Computed values

| formula | symmetry | case | functional | calculated smallest direct gap [eV] | measured |
|---|---|---|---|---|---|
| monoclinic BaHfAs<sub>2</sub>O<sub>8</sub> | C2/m, No. 12 | - | GW (G0W0 from HSE06) | 7.363 | - |
| In3BP4 | P-4m2 | - | DD-RSH-CAM | 0.869 | - |
| r-BN | R3m | at 4 GPa | rev-vdW-DF2 | 4.747 | BN (hexagonal (h-BN), P63/mmc): smallest direct gap = 6.45 eV (film, doped, 300 K, photocurrent excitation spectroscopy) |
| rhombohedral H<sub>4</sub>GeNCl<sub>3</sub> | R3, No. 146 | at 1 GPa | GW (G0W0 from HSE06) | 4.079 | - |